Calculated properties

formula; symmetry; case; experimental value; functional; result
Sr2HfGeO6; #87; -; -; PBE0; calculated bandgap 7.19 eV
MgAu2Ga2Sn; #134; -; -; r²SCAN; magnetic moment per atom 0.00 Bohr magnetons per atom
MgSiO2(OH)2; P21/c; -; -; HSE06+D3; ΔH_f -2.17 eV per atom
CdMn3S4; #215; -; -; r²SCAN; "energy gain ΔE of the lowest spin order identified, collinear or noncollinear, vs. the candidate's own order 14.1 meV per magnetic atom; energy lowering due to spin noncollinearity with the structure frozen 15.0 meV per magnetic atom; angle between the closest noncollinear magnetic moments 126 °; noncollinear (NCL) energy gain ΔE vs. the lowest collinear (CL) state 14.1 meV per magnetic atom; energy gain of noncoplanar order over the lowest coplanar or collinear state 0.7 meV per magnetic atom; energy of the FM state above the lowest magnetic order (collinear or noncollinear) 144 meV per magnetic atom"
SrVReO6; #129; -; -; the learned potential PET-OMATPES, at its own relaxed structure and not DFT's; "MLIP-relaxed volume 12.31 Å³/atom; E_f (MLIP energies, MLIP-relaxed geometries) -2.400 eV per atom; formation energy with respect to competing phases, with relaxations and energies from the same ML interatomic potential 37 meV atom⁻¹"
Ba2BiIrO6; R-3; -; -; r²SCAN; magnetic moment per atom 0.00 Bohr magnetons per atom
Y2SeS2; Pnma; -; -; r²SCAN; calculated bandgap 0.92 eV
stetindite (CeSiO4); -; -; formation enthalpy -1972 kJ/mol (powder, 298 K, oxide melt solution calorimetry); r²SCAN; ΔH_f -3.35 eV per atom
MnPt; I41/amd; -; MnPt (P4/mmm): volume 14.66 Å³/atom (diffraction); GGA-PBE; V/N 14.6 Å³/atom
CsTi2Cl7; #13; -; -; r²SCAN; "maximum atomic magnetic moment μ_max 0.77 μB; saturation magnetization 0.00 T; E(lowest non-FM order) − E(FM) -2 meV per magnetic atom"
MnV3O6; #146; -; -; r²SCAN+rVV10; "maximum atomic magnetic moment μ_max 3.92 μB; saturation magnetization 0.00 T; absolute spin polarisation at the Fermi level 100 %; E(lowest non-FM order) − E(FM) -13 meV per magnetic atom"
hexagonal Sb2Te; #164; -; -; r²SCAN+D4; V/N 32.0 Å³/atom
LaMnGa3; I-4m2; -; -; r²SCAN; magnetic moment per atom 0.79 Bohr magnetons per atom
Sr3Ir2O9; #8; -; -; r²SCAN+rVV10; ΔH_f -1.95 eV per atom
Hf2GeO6; #15; -; -; GGA-PBE; magnetic moment per atom 0.00 Bohr magnetons per atom
MnMoI6; #146; -; -; r²SCAN+U+rVV10; "D_calc 5.36 g/cm^3; energy above the convex hull of competing phases 54 meV atom⁻¹; electronic DOS g(E_F) 0.76 per eV per atom"
BeP2O6; #121; -; -; r²SCAN; magnetic moment per atom 0.00 Bohr magnetons per atom
Mo2NiCuP4; P-3m1; -; -; r²SCAN; "D_calc 6.54 g/cm^3; energy above the convex hull of competing phases 54 meV atom⁻¹; cohesive energy per atom 4.64 eV per atom; electronic DOS g(E_F) 0.47 per eV per atom"
MoTeO6; #148; -; -; r²SCAN; V/N 12.1 Å³/atom
CuNi2TeO6; #1; -; -; r²SCAN; ΔH_f -1.04 eV per atom
Cs4Ba3Mg10P10; #71; -; -; LAK; calculated E_g^dir 0.94 eV
tetragonal Na3PS4; -; -; band gap 4.05 eV (powder, UV-vis diffuse reflectance); HSE; calculated bandgap 3.33 eV
Sr3Os2Tc2O12; P-4m2; -; -; r²SCAN+rVV10; magnetic moment per atom 0.00 Bohr magnetons per atom
LiMn2Ir4Ga; #166; -; -; r²SCAN with spin-orbit coupling, self-consistent; "magnetic anisotropy energy density K calculated self-consistently with r²SCAN 17.72 MJ/m³; E_MCA per magnetic atom (self-consistent r2SCAN+SOC) 5.882 meV"
Cu5AuSi; #166; -; -; r²SCAN; "shear modulus G 35 GPa; E 97 GPa"
Mg2Ir2BeB; P3212; -; -; r²SCAN; magnetic moment per atom 0.00 Bohr magnetons per atom
beta-BaVSi2O7; -; -; -; r²SCAN+U; "maximum atomic magnetic moment μ_max 0.70 μB; saturation magnetization 0.00 T; E(lowest non-FM order) − E(FM) -2 meV per magnetic atom"
Ag2RaGeS4; #23; -; -; GGA-PBEsol; D_calc 5.61 g/cm^3
VO; #194; -; VO (Fm-3m): volume 8.57 Å³/atom (diffraction); r²SCAN; V/N 9.8 Å³/atom
Li5V3O8; C2; -; -; r²SCAN; ΔH_f -2.52 eV per atom
CsBaNbSe4; #4; -; -; GGA-PBE; V/N 38.4 Å³/atom
BaSn(SO4)2; #1; no spin; -; GGA-PBE; V/N 15.8 Å³/atom